First-principles data

formula, symmetry, case, functional, remark, result, measured
NbTa2TiC4, No. 119, -, r2SCAN+SOC, -, density of states within about 0.2 eV of the Fermi level 0.306 states/eV per atom, -
cubic potassium calcium trifluoride, -, -, GW (G0W0@LDA), -, calculated smallest direct gap 10.36 eV, KCaF3 (Pnma): band gap = 10.86 eV
AlScN2, No. 160, -, SevenNet-0+D3(BJ) (machine-learned potential), -, volume 12 Å³/atom, -
B2 MgAg, Pm-3m, -, r2SCAN meta-GGA, -, density of states within about 0.2 eV of the Fermi level 0.265 states/eV per atom; mean Fermi velocity 13.23 10⁵ m/s, -
NiAgIn2, Fm-3m, -, PET-OMat-S (machine-learned potential), -, formation energy 0.0 eV/atom, -
zinc-blende cadmium(II) telluride, -, +0.75% biaxial strain in the (111) plane, DFT (PBEsol), -, lattice constant a 6.489 Å; density 5.835 g/cm³; mean distance to the nearest neighbour 2.805 Å; shortest distance from Te to its first shell of neighbours 2.805 Å; longest distance from Te to its first shell of neighbours 2.812 Å; strain normal to the (111) plane -0.614 %, "unstrained CdTe (cubic, F-43m): density = 5.87 g/cm³ (300 K); unstrained CdTe (zincblende, F-43m): a = 6.48 Å (300 K)"
IrRuGeSi, No. 99, -, DFT (PBEsol), -, bulk modulus 242 GPa, -
Rh3Ni, P-6m2, -, DFT (PBEsol), -, density 11.84 g/cm³; mean distance to the nearest neighbour 2.572 Å; lattice constant a 2.663 Å; lattice constant c 8.389 Å; mean distance from the Rh site to its 12 nearest neighbours 2.641 Å, -
LaRbS2, No. 166, on the lattice of KLaS2, DFT (PBEsol), -, mean distance to the nearest neighbour 2.956 Å; mean distance from the Rb site to its 6 nearest neighbours 3.250 Å, -
A15 GaNb3, -, -, PBE+rVV10L, -, volume 17 Å³/atom, volume = 17.21 Å³/atom (diffraction)
MgCaK2F6, No. 225, -, r2SCAN meta-GGA, -, formation energy -3.7 eV/atom, -
disodium telluride (Na2Te), No. 225, +1.6% uniaxial strain along [110], PBEsol on HSE06 bands + spin-orbit coupling, -, "electron mobility at 300 K (mean over directions) 124.3 cm²/(V s); electron mobility at 300 K (along the stress) 123.3 cm²/(V s); electron mobility at 300 K (across the stress, on average) 124.8 cm²/(V s)", -
germanium(IV) oxide (GeO2), No. 141, -, DFT (PBEsol), without LO-TO splitting, highest zone-center phonon frequency 797 cm-1, "GeO2 (rutile, P42/mnm): highest zone-centre phonon = 870 cm⁻¹ (B2g Raman)"
FeSeS, No. 31, -, HSE06 hybrid DFT, -, calculated band gap 1.7 eV, -
Cd2CaAs2, No. 164, -, DFT (PBEsol), -, lowest optical phonon at the zone centre (negative if imaginary) 63.82 cm⁻¹; mean lattice thermal conductivity at 300 K 2.469 W/(m K); lattice thermal conductivity across the c axis at 300 K 2.678 W/(m K); mean lattice thermal conductivity at 300 K with a single isotope of each element 2.483 W/(m K), -
InScN2, No. 156, -, PET-OMAD-S (machine-learned potential), -, elastic constant C44 43.90 GPa; Poisson's ratio (Hill average) 0.349; longitudinal speed of sound in a polycrystal 6.185 km/s; transverse speed of sound in a polycrystal 2.979 km/s; elastic Debye temperature 406.4 K, -
molybdenum monophosphide (MoP), No. 109, on the lattice of TaP, DFT (PBE), -, density of states within about 0.2 eV of the Fermi level 0.696 states/eV per atom; mean Fermi velocity 3.559 10⁵ m/s, -
MoPd3, I4/mmm, on the lattice of NbPd3, DFT (PBEsol), -, phonon-limited resistivity at 300 K 18 μΩ cm, -
rock-salt stannous telluride, -, -, DFT (PBE), -, bulk modulus 41 GPa, "bulk modulus = 42 GPa (NaCl type, mean cation polyhedral modulus, equals crystal's by symmetry)"
Sn2CuAg, No. 164, -, DFT (PBEsol), -, density 8.339 g/cm³; mean distance to the nearest neighbour 2.669 Å; lattice constant a 4.210 Å; lattice constant c 5.305 Å; mean distance from the Ag site to its 8 nearest neighbours 2.809 Å, -
Au2AgSn, P-6m2, -, MACE-MPA-0 (machine-learned potential), without LO-TO splitting, highest zone-center phonon frequency 146 cm-1, -
chalcopyrite-type LiPN2, -, +2% uniaxial strain along [100], AM05, -, mean electron effective mass 0.46 m_e, -
AlSrGeH, No. 156, +1% biaxial strain in the (0001) plane, DFT (PBEsol), -, mean electron effective mass 0.22 m_e, -
LaB6, Pm-3m, "-2.4% biaxial strain in the (001) plane, other dimensions held", DFT (PBEsol), -, phonon-limited resistivity at 300 K 6 μΩ cm, "unstrained LaB6 (simple cubic, CsCl-type, Pm-3m): resistivity = 15 μΩ cm (293 K)"